## Co-Ag-Ni compound Co$_{6}$AgNi (P-6m2)
revTPSS results
magnetic moment per atom: 1.4 Bohr magnetons per atom

## hexagonal NbB$_{2}$
DFT-PBEsol results
unit-cell parameter a: 3.097 Å
length of lattice vector c: 3.285 Å
mass density: 6.972 g/cm^3
mean NN distance: 2.001 Å
experiment: a = 3.089, c = 3.3 Å (ε, AlB2 type), density = 6.97 g/cm³ (hexagonal)

## tin zinc oxide (Sn$_{2}$Zn$_{3}$O$_{5}$) (Imm2)
PBE+D3(BJ) results
calculated band gap E$_{g}$: 1.0 eV

## tantalum vanadium nitride (Ta$_{5}$VN$_{6}$) (P-6)
DFT-r2SCAN results
density of states N(E) averaged over approximately E$_{F}$ ± 0.4 eV: 0.155 states/eV per atom

## TiO2 (P3221)
DFT-PBEsol results
calculated band gap E$_{g}$: 3.3 eV
experiment: TiO2 (anatase, I41/amd): band gap = 3.2 eV

## silver cobalt aluminum oxide (AgCo$_{2}$AlO$_{4}$) (C2/m)
DFT-PBEsol results
enthalpy of formation: -1.1 eV per atom

## Pb2ZrTiO6 (Pmm2)
DFT-PBE results
V/N: 14 Å3/atom

## barium strontium titanium oxide (BaSrTi$_{2}$O$_{6}$) (Amm2), uniaxial strain ε = +0.75% along [001]
DFT-PBE results
electron band mass: 0.65 m0

## barium strontium tin oxide (Ba$_{2}$SrSn$_{3}$O$_{9}$) (P4/mmm)
DFT-r2SCAN results
electron band mass: 0.21 m0

## lanthanum yttrium aluminum oxide (La$_{2}$YAlO$_{6}$) (P3m1)
DFT-PBE results
enthalpy of formation: -3.1 eV per atom

## NaNbO3 (R3m), +3.6% biaxial strain in the (11-20) plane, other dimensions held
DFT-r2SCAN results
calculated direct band gap: 3.973 eV
experiment: unstrained NaNbO3 (Pbcm): smallest direct gap = 4.45 eV (295 K, spectroscopic ellipsometry)

## cadmium iodide (CdI$_{2}$), 2D slab
PET-OMAD-S (machine-learned potential) results
mean 2D Young's modulus: 21.39 N/m

## Rh-Pt compound RhPt (P-6m2), at 8 GPa
DFT (LDA) results
V/N: 14 Å3/atom

## La2Lu2N3F3 (Pm)
DFT-PBEsol results
enthalpy of formation: -2.5 eV per atom

## In$_{3}$GaSe$_{2}$S$_{2}$ (P3m1), -2.4% biaxial strain parallel to (0001)
DFT (LDA) results
electron band mass: 0.12 m0

## Pd-In compound PdIn$_{2}$ (R3m), lattice fixed to that of AuIn$_{2}$
DFT-PBE results
density of states N(E) averaged over approximately E$_{F}$ ± 0.2 eV: 0.482 states/eV per atom
avg. Fermi velocity v$_{F}$: 7.735 10⁵ m/s

## defect chalcopyrite HgGa$_{2}$Se$_{4}$, uniaxial strain ε = -0.75% along [001]
MS2 results
electron band mass: 0.14 m0

## ordered GeS$_{0.5}$Se$_{0.5}$ (Pmn2$_{1}$), +0.8% biaxial strain parallel to (010)
DFT (LDA) results
remark: doubtful
electron band mass: 0.27 m0

## Hf2Ti3N5 (C2/m)
PET-OMat-S (machine-learned potential) results
V/N: 11 Å3/atom

## HfZr2SiO8 (C222)
DFT-PBE results
remark: doubtful
directionally averaged hole effective mass (harmonic mean): 3.360 m0

## Y4PO4Cl (C2/m)
DFT-PBE results
calculated direct band gap: 0.754 eV

## Mn2SO6 (P42/mnm)
DFT-r2SCAN results
maximum spin magnetic moment on a single atom: 3.680 μ_B

## PbZn$_{5}$Se$_{3}$Te$_{3}$ (P3m1)
WC results
enthalpy of formation: -0.3 eV per atom

## α-Sc, +1.5% biaxial strain parallel to (10-10)
DFT-r2SCAN results
density of states N(E) averaged over approximately E$_{F}$ ± 0.2 eV: 2.003 states/eV per atom
avg. Fermi velocity v$_{F}$: 2.281 10⁵ m/s
energy difference ΔE with respect to the unstrained lattice: 3.626 meV atom⁻¹
half-trace of the in-plane stress tensor (compression negative): 1.456 GPa

## lithium iodide (LiI) (P6$_{3}$mc)
DFT-PBE results
directionally averaged hole effective mass (harmonic mean): 0.920 m0

## ordered Hf$_{0.5}$Zr$_{0.5}$ (P-6m2), biaxially strained by +3% in the (0001) plane, cell otherwise fixed
DFT-PBEsol results
remark: without LO-TO splitting
maximum zone-center phonon frequency (no LO-TO splitting): 120 cm^-1

## Na$_{2}$Mg$_{2}$CS (P4mm), -0.75% biaxial strain parallel to (001)
SevenNet-l3i5 (machine-learned potential) results
V/N: 18 Å3/atom

## ordered W$_{0.5}$Mo$_{0.5}$N (Cc), -2% biaxial strain parallel to (001)
MACE-MPA-0 (machine-learned potential) results
remark: doubtful
V/N: 10 Å3/atom

## silver sodium fluoride (AgNaF$_{2}$) (R-3m)
PET-MAD-S 1.6 (machine-learned potential) results
second-order elastic constant C$_{44}$: 4.98 GPa
Hill-averaged Poisson ratio: 0.415
longitudinal sound speed in the polycrystalline material: 3.723 km/s
transverse wave speed c$_{T}$ in a polycrystalline solid: 1.420 km/s
Debye temperature Θ$_{D}$ from the average sound velocity: 202.3 K

## Sm3Ni4Ge4 (I-43m)
DFT-PBE results
enthalpy of formation: -0.6 eV per atom

## NbMoS$_{3}$Se (P3m1), at 6 GPa
PBE+D3(BJ) results
V/N: 17 Å3/atom

## Cu2AsF (P-4m2)
DFT-PBEsol results
mass density: 6.270 g/cm^3
mean NN distance: 2.191 Å
unit-cell parameter a: 2.942 Å
length of lattice vector c: 6.764 Å
average distance from the As site to its 4 nearest neighbors: 2.347 Å